DFT results

Formula  Space group  System  Functional  Remark  Highest phonon wavenumber at q = 0 (without LO–TO splitting) [cm^-1]  measured
NiCl₂  -  isolated sheet, under an in-plane biaxial strain of +1.2%  DFT (PBEsol)  without LO-TO splitting  264  -
La3Si2N3O4  I-4m2  -  PET-OMAD-S (machine-learned potential)  without LO-TO splitting  917  -
GaAlSb₂  R3m, No. 160  biaxial ε∥ = +1.2%, (0001) plane  PET-OMAD-S (machine-learned potential)  without LO-TO splitting  313  -
SrAg2Si2  I4/mmm  +3% biaxial strain in the (001) plane, other dimensions held  DFT (PBEsol)  without LO-TO splitting  363  -
gupeiite (Fe₃Si)  -  -  DFT (PBE)  without LO-TO splitting  331  -
HfMo₂IrO₈  C2/m, No. 12  -  PET-OMat-S (machine-learned potential)  without LO-TO splitting  712  -
IrCu₅  R3̄m, No. 166  -  MACE-MPA-0 (machine-learned potential)  without LO-TO splitting  243  -
GeSi₉  R3m, No. 160  -  Tersoff (force field)  without LO-TO splitting  530  -
InS  C2/m, No. 12  biaxial ε∥ = +2%, (010) plane  PBE+D3(BJ)  without LO-TO splitting  278  unstrained InS (Pnnm): highest zone-centre phonon = 317.6 cm⁻¹ (single crystal, 300 K, Raman scattering)
SnSi₃  Fmm2, No. 42  uniaxial [001] strain of +3%, laterally clamped  GFN1-xTB (tight binding)  without LO-TO splitting  448  -
Ag3Cu3Sn2  R3m  -  SevenNet-l3i5 (machine-learned potential)  without LO-TO splitting  149  -
hcp Cu  P63/mmc  -2.4% biaxial strain in the (11-20) plane  DFT (PBE)  without LO-TO splitting  281  -
ZrSnSe₄  P2/m, No. 10  -  PBE+D3(BJ)  without LO-TO splitting  244  -
HfSSe  -  isolated sheet, uniaxially strained by +0.8% along a shortest lattice vector  MACE-MPA-0 (machine-learned potential)  without LO-TO splitting  289  -
KNaTa₂O₆  P4/mmm, No. 123  -  SevenNet-l3i5 (machine-learned potential)  without LO-TO splitting  836  -
CoCu3  Cmmm  -  EAM (force field)  without LO-TO splitting  267  -